HSE06+D3 predicts that HfPtSSe$_{3}$ (space group P3m1) ((0001)-plane biaxial strain: +3%) has a computed lowest direct bandgap of 1.521 eV, an E(ε) − E(0) of 21.01 meV per atom and an avg. in-plane stress (+ = tension) of 4.785 GPa.
B1WC predicts that wurtz-stannite Ag$_{2}$CdSiS$_{4}$ ((010)-plane biaxial strain: +0.8%) has a computed lowest direct bandgap of 2.111 eV. Experiment gives unstrained Ag2CdSiS4 (Pmn21) a band gap of 2.56 eV (powder, diffuse reflectance).
HSE predicts that the indium gallium nitride In$_{4}$GaN$_{5}$ (space group I-4) has a computed lowest direct bandgap of 0.901 eV and a harmonic mean of the directional hole effective masses of 0.214 m_0. In the lab, Ga0.2In0.8N (alloy, P63mc) shows a band gap of 0.98 eV (film, 10 K, photoluminescence).
DD-r2SCANH predicts that CCl$_{2}$F$_{2}$ (space group Fdd2) (P = 6 GPa) has a computed lowest direct bandgap of 9.447 eV.
HSE06+D3(BJ) predicts that 3R-WS$_{2}$ ((0001)-plane biaxial strain: +4.5%) has a computed lowest direct bandgap of 1.740 eV. Experimentally, unstrained WS2 (3R, R3m) has a smallest direct gap of 2.06 eV (77 K, A exciton transition energy, exciton binding not added).
SCAN+rVV10 gives Hf2TiSiC4 (space group P3m1) a computed lowest direct bandgap of 1.313 eV.
HISS gives MgZnSeS (space group P1) a computed lowest direct bandgap of 3.433 eV.
r2SCAN0 predicts that stannite Cu$_{2}$HgGeTe$_{4}$ (space group I-42m) has a computed lowest direct bandgap of 1.087 eV.
r2SCAN0+SOC gives BeAg2GeS4 (space group #82) (shear strain of +3.38% between the [110] and [001] directions) a computed lowest direct bandgap of 3.614 eV.
HSE predicts that InGa3P3Sb (space group Pm) (+4.5% shear strain between [010] and [100]) has a computed lowest direct bandgap of 0.493 eV, an E(ε) − E(0) of 6.477 meV per atom and a σ$_{shear}$ of 1.939 GPa.
GGA-PBEsol gives Cd$_{5}$S$_{2}$SeTe$_{2}$ (space group R3m) (remark: doubtful: the gap is so narrow that the bands may be crossed or inverted) a computed lowest direct bandgap of 0.046 eV.
r2SCAN+D3(BJ) gives Sn$_{3}$PtS$_{6}$Se$_{2}$ (space group P3m1) (under uniaxial strain of +1.2% in the [11-20] direction) a computed lowest direct bandgap of 1.553 eV.
GW (G0W0@HSE06) gives the indium gallium phosphide In$_{3}$GaP$_{4}$ (space group P-4m2) a computed lowest direct bandgap of 1.721 eV. In the lab, In0.75Ga0.25P (P63mc) shows a band gap of 1.6 eV (nanostructure, 10 K, photoluminescence assigned to band-to-band emission).
RS-DDH predicts that WSTe (space group R3m) (P = 4.5 GPa) has a computed lowest direct bandgap of 1.782 eV.
HSEsol gives Cu2ZnSnS4 (space group P-42m) (-3.6% biaxial strain in the (001) plane, other dimensions held) a computed lowest direct bandgap of 1.350 eV, an E(ε) − E(0) of 32.34 meV per atom and an avg. in-plane stress (+ = tension) of -7.606 GPa.
r²SCAN gives chalcopyrite MgSiP$_{2}$ (P = 1.5 GPa) a computed lowest direct bandgap of 1.554 eV. Measurements on MgSiP2 (I-42d) at ambient pressure find a band gap of 2.2 eV.
GGA-PBEsol gives B2 CaO a computed lowest direct bandgap of 2.998 eV. As measured, CaO (phase not stated) has a smallest direct gap of 6.93 eV (85 K, from exciton states).
HSEsol predicts that the beryllium lithium chloride BeLi$_{2}$Cl$_{4}$ (space group I-42m) has a computed lowest direct bandgap of 7.612 eV, a G$_{Hill}$ of 7.49 GPa, a Young's modulus (Voigt–Reuss–Hill average) of 19.80 GPa, an elastic modulus C$_{11}$ of 24.36 GPa, an elastic modulus C$_{12}$ of 11.65 GPa and an elastic modulus C$_{13}$ of 17.66 GPa.
evGW0@r2SCAN gives IrSF (space group P3m1) (at 4 GPa) a computed lowest direct bandgap of 3.132 eV.
HSE predicts that CsRb$_{2}$InBr$_{3}$Cl (space group Pm) has a computed lowest direct bandgap of 4.216 eV.
GGA-PBEsol gives the zinc tungsten nitride ZnWN$_{2}$ (space group P6$_{3}$/mmc) ((10-10) biaxial strain, ε$_{∥}$ = -2.25%, ε$_{⊥}$ = 0) a computed lowest direct bandgap of 1.759 eV.
HSE predicts that AlGa$_{2}$PAs$_{2}$ (space group I-4m2) has a computed lowest direct bandgap of 2.234 eV.
HSE gives the potassium iridium sulfide KIrS$_{2}$ (space group P-3m1) a computed lowest direct bandgap of 2.543 eV and a harmonic mean of the directional hole effective masses of 0.943 m_0.
HSE predicts that the hafnium zirconium oxide HfZrO$_{4}$ (space group C2/m) (in the HfTiO$_{4}$ lattice) has a computed lowest direct bandgap of 6.180 eV.